Calculated properties

Q: What does DFT (LDA) give for Ga2NAs (P3m1) (+0.5% biaxial strain in the (0001) plane)?
A: The average DOS within approximately ±0.2 eV of the Fermi level is 0.133 states/eV per atom, the strain-induced change in total energy is 0.485 meV/atom and the average in-plane stress (tensile positive) is 1.028 GPa.

Task: estimate the AM05 result for Ir2 Sc1 Zr1 (#225).
Answer: average DOS within approximately ±0.2 eV of the Fermi level 0.774 states/eV per atom and Fermi velocity averaged over the Fermi surface 4.862 10⁵ m/s

Q: What does DFT-PBEsol give for D022 NbPd3 (I4/mmm)?
A: The average DOS within approximately ±0.2 eV of the Fermi level is 0.468 states/eV per atom and the Fermi velocity averaged over the Fermi surface is 4.576 10⁵ m/s.

Q: What does DFT-r2SCAN give for Ni2 Pd1 Pt1 Si2 (#99) (uniaxial [001] strain of +1.6%, laterally clamped)?
A: The average DOS within approximately ±0.2 eV of the Fermi level is 0.163 states/eV per atom, the ħω_p (directional average) is 3.614 eV, the in-plane Drude plasma frequency is 3.792 eV, the Drude ħω_p (c-axis component) is 3.228 eV, the orientationally averaged ρλ figure of merit is 26.95 10⁻¹⁶ Ω m² and the in-plane ρλ product is 24.60 10⁻¹⁶ Ω m².

Task: estimate the DFT-PBEsol result for Cu1 Pt4 (#87) (under biaxial strain of +1.6% in the (001) plane).
Answer: average DOS within approximately ±0.2 eV of the Fermi level 1.222 states/eV per atom, strain-induced change in total energy 4.048 meV/atom and average in-plane stress (tensile positive) 2.753 GPa

Q: What does DFT-r2SCAN give for La2Pd2GeAs (P-6m2) (at 4 GPa)?
A: The average DOS within approximately ±0.2 eV of the Fermi level is 0.551 states/eV per atom.

Task: estimate the AM05 result for C3 Mo1 Ti1 W1 (#174).
Answer: average DOS within approximately ±0.2 eV of the Fermi level 0.707 states/eV per atom

Q: What does HISS+SOC give for A15 Nb3Ge (#223) ([001] axis strained uniaxially by +3%)?
A: The average DOS within approximately ±0.2 eV of the Fermi level is 0.728 states/eV per atom.

Q: What does DFT-PBEsol give for Ti6Al2As (P-62m) (on the lattice of Ti6Ga2As)?
A: The average DOS within approximately ±0.2 eV of the Fermi level is 0.869 states/eV per atom.

Task: estimate the OFR2 result for Ge9 Sn1 (#8).
Answer: average DOS within approximately ±0.2 eV of the Fermi level 0.014 states/eV per atom

Q: What does MS2 give for Au2 In2 Lu1 (#139) (remark: doubtful)?
A: The average DOS within approximately ±0.2 eV of the Fermi level is 0.438 states/eV per atom.

Task: estimate the DFT-PBEsol result for Al4 Po2 Se3 (#12).
Answer: average DOS within approximately ±0.2 eV of the Fermi level 0.283 states/eV per atom

Q: What does r²SCAN+SOC give for Au1 Ga2 Sr1 Zn1 (#119)?
A: The average DOS within approximately ±0.2 eV of the Fermi level is 0.401 states/eV per atom.

Task: estimate the SCAN result for Ag2 Ga1 In1 Ti2 (#187).
Answer: average DOS within approximately ±0.2 eV of the Fermi level 0.852 states/eV per atom

Task: estimate the rVV10 result for Pt1 Rh1 (#166).
Answer: average DOS within approximately ±0.2 eV of the Fermi level 1.879 states/eV per atom, Fermi velocity averaged over the Fermi surface 3.870 10⁵ m/s, ħω_p (directional average) 8.092 eV, in-plane Drude plasma frequency 7.923 eV, Drude ħω_p (c-axis component) 8.422 eV and orientationally averaged ρλ figure of merit 3.676 10⁻¹⁶ Ω m²

Q: What does v2-sregTM give for Tl2 Zn1 (#140)?
A: The average DOS within approximately ±0.2 eV of the Fermi level is 0.436 states/eV per atom.

Task: estimate the DFT-r2SCAN result for RhCu (P4mm) (on the lattice of PtCu).
Answer: average DOS within approximately ±0.2 eV of the Fermi level 1.255 states/eV per atom, ħω_p (directional average) 4.767 eV, in-plane Drude plasma frequency 5.066 eV, Drude ħω_p (c-axis component) 4.103 eV, orientationally averaged ρλ figure of merit 7.670 10⁻¹⁶ Ω m² and in-plane ρλ product 6.551 10⁻¹⁶ Ω m²

Task: estimate the HISS+SOC result for Ag1 Pt1 Zn2 (#123).
Answer: average DOS within approximately ±0.2 eV of the Fermi level 0.223 states/eV per atom

Q: What does SCAN give for Al1 Ga2 Ir3 (#123) (remark: doubtful: the average over energy may be far from the value at the Fermi level itself, and can even change the other way)?
A: The average DOS within approximately ±0.2 eV of the Fermi level is 0.390 states/eV per atom.

Task: estimate the DFT-r2SCAN result for In1 Pd5 (#65).
Answer: average DOS within approximately ±0.2 eV of the Fermi level 0.816 states/eV per atom

Q: What does SCAN+rVV10 give for PtAu3 (P4/mmm)?
A: The average DOS within approximately ±0.2 eV of the Fermi level is 0.385 states/eV per atom and the Fermi velocity averaged over the Fermi surface is 8.499 10⁵ m/s.

Q: What does WC give for Pd (Fm-3m) (-0.8% biaxial strain in the (110) plane)?
A: The average DOS within approximately ±0.2 eV of the Fermi level is 2.261 states/eV per atom, the Fermi velocity averaged over the Fermi surface is 2.918 10⁵ m/s, the ħω_p (directional average) is 7.325 eV and the orientationally averaged ρλ figure of merit is 4.148 10⁻¹⁶ Ω m².
When unstrained Pd (Fm-3m) is measured, the plasma energy is 5.46 eV (Drude fit by eye to infrared optical constants).

Task: estimate the DFT (LDA) result for β-W-type Nb3In (under biaxial strain of +0.5% in the (110) plane).
Answer: average DOS within approximately ±0.2 eV of the Fermi level 1.512 states/eV per atom and average in-plane stress (tensile positive) 0.162 GPa

Q: What does DFT-r2SCAN give for C2 Hf1 V2 (#166)?
A: The average DOS within approximately ±0.2 eV of the Fermi level is 0.389 states/eV per atom.